compound & symmetry & measured & method & result \\
\hline
Pb$_3$SiO$_8$ & Immm & - & HSE06 & calculated band gap 0.6 eV \\
Sn4As3 & R-3m & - & G0W0 from r2SCAN & hot-electron lifetime at 2 eV (G0W0) 12.5 fs; electron IMFP at 2 eV (G0W0) 16.3 nm; electron IMFP at 5 eV (G0W0) 2.62 nm; G0W0 hole lifetime at 2 eV 11.9 fs; inelastic mean free path (IMFP) of 2 eV holes from G₀W₀ 9.9 nm \\
Sb$_2$TeSe$_2$ & C2/m & Sb2TeSe2 (R3m): volume 28.79 Å³/atom (diffraction) & r2SCAN+rVV10 & cell volume per atom 30 Å^3/atom \\
LiCa$_3$Zr$_3$TaO$_{12}$ & P2$_1$ & - & an optimally tuned hybrid (PBE-based) & tuned short-range exact-exchange mixing parameter 26.9 %; Wannier spread Ω of the orbital used for tuning 1.14 Å² \\